Simulation summary

HfZrCr4 in F-43m, No. 216, titanium incorporated on the hafnium sublattice (Ti_Hf), 1 in 4 by MS2 (remark: doubtful: it includes the strain energy of another functional's geometry) -> substitutional energy 0.01 eV
MgY2S3 in P-3m1 by PBEsol -> average volume per atom 19.5 Å3/atom
SrNiGe3(100) surface in I4mm, No. 107, 6.5 Å film by rev-vdW-DF2 -> WF 4.03 eV
MnGeCl4 in C2/m, No. 12, 2D sheet, 2 layers by r2SCAN+rVV10 -> cleavage energy Ecl 0.21 J/m^2
TaNi in P6_3/mmc, No. 194, palladium incorporated on the nickel sublattice (Pd_Ni), 1 in 18 by r2SCAN -> substitutional energy 0.24 eV
Mg3RhPt2 in P-3m1, Zn substituting for Mg (next to 4 Pt and 4 Rh), 1 in 24 by r2SCAN -> a 4.397 Å, c-axis lattice parameter 10.76 Å, avg. dopant–NN distance (8 neighbors) 2.656 Å, ΔV_atom/V_atom -0.441 %
W4Mo2C3 in Cm, No. 8, neutral carbon vacancy (V_C) (site 1 of 2), 27-atom cell by r2SCAN -> average DOS within approximately ±0.4 eV of the Fermi level 0.499 states/eV per atom
HfZr2TaSe8 in C2/m, No. 12 by rev-vdW-DF2 -> average DOS within approximately ±0.4 eV of the Fermi level 0.312 states/eV per atom
WPd12 in Im-3 by EAM (force field) -> min. optical phonon freq. at Γ (imag. as negative) 64.67 cm^-1
Ge3Si3C4 in Imm2, No. 44, phosphorus incorporated on the germanium sublattice (P_Ge) (site 1 of 3), 1 in 15 by r2SCAN -> a 3.263 Å, length of lattice vector b 3.294 Å, c-axis lattice parameter 23.72 Å, avg. dopant–NN distance (4 neighbors) 1.843 Å, ΔV_atom/V_atom -0.819 %
2H delafossite silver aluminum oxide by evGW0@PBEsol -> computed largest Eg near the Fermi energy 2.761 eV, computed HOMO-LUMO energy gap ΔEHL 2.761 eV; vs measured: AgAlO2 (Pna21): band gap = 2.95 eV (powder)
K2LaO6At(110) surface in Fm-3m, No. 225, 9.2 Å film by r2SCAN -> VBM depth below vacuum 5.76 eV
MgNi2H3(110) surface in Cmce, No. 64, 4.0 Å film by r2SCAN -> average DOS within approximately ±0.2 eV of the Fermi level 0.304 states/eV per atom
Al7P6As in R3m, neutral P vacancy (site 5 of 6), 56-atom cell, from the pure elements by HSE06 (remark: doubtful: it includes the strain energy of another functional's geometry) -> energy of formation 4.46 eV
Hf2SnS5Se in P3m1, No. 156, phosphorus incorporated on the selenium sublattice (P_Se), 1 in 4 by r2SCAN+D3(BJ) (remark: doubtful: the moment doesn't fit the electron count, so bands are partly filled on this k-mesh) -> computed largest Eg near the Fermi energy 0.403 eV, computed HOMO-LUMO energy gap ΔEHL 0.000 eV
CrAlF6 in R-3, No. 148 by HSE06 -> computed largest Eg near the Fermi energy 5.632 eV, computed HOMO-LUMO energy gap ΔEHL 5.632 eV, maximum local spin moment 2.584 μ_B
Ti4Mo3 in C2/m, No. 12 by PET-OMat-S (machine-learned potential) -> Voigt–Reuss–Hill shear modulus 38.66 GPa, Young's modulus (Voigt–Reuss–Hill average) 107.0 GPa, VRH Poisson's ratio 0.384, polycrystalline longitudinal elastic wave velocity vl 5.412 km s⁻¹, polycrystalline transverse sound velocity 2.346 km s⁻¹, Debye temperature from elastic constants 311.9 K
Sr5AgZn4(101) surface in P4/mmm, No. 123, 7.5 Å film by optPBE-vdW -> average DOS within approximately ±0.2 eV of the Fermi level 0.834 states/eV per atom
La3Rh2In3(10-10) surface in P-62m, No. 189, 19.8 Å film by SCAN+rVV10 -> average DOS within approximately ±0.2 eV of the Fermi level 0.634 states/eV per atom
Cs2Rh2NiS4(110) surface in Fmmm, No. 69, 5.1 Å film by HSE06 (remark: doubtful) -> computed VBM–CBM gap 0.60 eV
BaSrZnSeO6 in F-43m, No. 216 by PBEsol+U -> average volume per atom 12.1 Å3/atom
La5SiTe4 in I4/m, No. 87 by MACE-MPA-0 (machine-learned potential) -> K0 52 GPa
HfTiAg2 in P4mm, (110) surface, 9.4 Å film by optB86b-vdW -> WF 4.43 eV
AuIn2 in Fm-3m, Ge substituting for Au, 1 in 8 by HSE06 (remark: doubtful) -> substitutional energy 1.30 eV